First-principles data

Q: What does r2SCAN give for rock-salt InN (external pressure of 3 GPa)?
A: The bulk modulus is 201 GPa.
In the lab, InN (rocksalt, Fm-3m) at ambient pressure shows a bulk modulus of 170 GPa.

Q: What does LDA (VWN) give for MgMnF₄ (Cmmm, orthorhombic)?
A: The largest spin moment on one atom is 4.408 μB.

Task: estimate the WC result for CsCl-type TlBr (Pm3̄m, cubic).
Answer: volume 29 Å³/atom
Experimentally, it has a volume of 31.52 Å³/atom (diffraction).

Q: What does PBE give for a 2D sheet of TiS₂ (in the TiSe₂ lattice)?
A: The calculated smallest direct gap is 0.533 eV.

Q: What does PBE give for KNaZn₂F₆ (Fm3̄m, cubic) (-3% [001] uniaxial strain)?
A: The volume is 14 Å³/atom.

Task: estimate the SevenNet-0+D3(BJ) (machine-learned potential) result for ordered Ge₀.₅Si₀.₅O₂ (P6̄m2, hexagonal).
Answer: volume 19 Å³/atom

Q: What does HSE06 give for Li2MnN2 (P-3m1) (+0.75% uniaxial strain along [1-100])?
A: The largest spin moment on one atom is 3.155 μB.

Q: What does rSCAN give for Sb₂Al₃As₅ (R3m, rhombohedral)?
A: The density of states within about 0.2 eV of the Fermi level is 0.261 states/eV per atom.

Q: What does PBEsol give for Li4MgPbO4 (C2/m)?
A: The volume is 12 Å³/atom.

Q: What does Stillinger-Weber (force field) give for Cd₂ZnS₃ (I4̄m2, tetragonal) (+2% [100] uniaxial strain)?
A: The volume is 23 Å³/atom.

Q: What does PBE give for AgAl (P6̄m2, hexagonal)?
A: The volume is 17 Å³/atom.
Experimentally, AgAl (R-3m) has a volume of 17.18 Å³/atom (diffraction).

Task: estimate the LAK result for LaYAl2O6 (R32).
Answer: mean electron mass 1.16 m_e

Task: estimate the LDA result for BaCaF₂Cl₂ (P4mm, tetragonal) (+0.8% [001] uniaxial strain).
Answer: energy relative to the unstrained cell 0.146 meV/atom and uniaxial stress, positive in tension 0.416 GPa

Q: What does PBE give for PtNi₃Si₄ (Pmc2₁, orthorhombic) (-2% [100] uniaxial strain)?
A: The lattice constant a is 3.322 Å, the lattice constant b is 11.59 Å, the lattice constant c is 5.369 Å, the density is 7.766 g/cm³, the mean distance to the nearest neighbour is 2.318 Å and the shortest distance from Ni to its first shell of neighbours is 2.290 Å.

Task: estimate the PBEsol result for Sr₂AlBiO₆ (Fm3̄m, cubic).
Answer: volume 13 Å³/atom

Q: What does GFN1-xTB (tight binding) give for ordered Sn₀.₅Ge₀.₅ (Pmm2, orthorhombic) (-2% [010] uniaxial strain)?
A: The volume is 28 Å³/atom.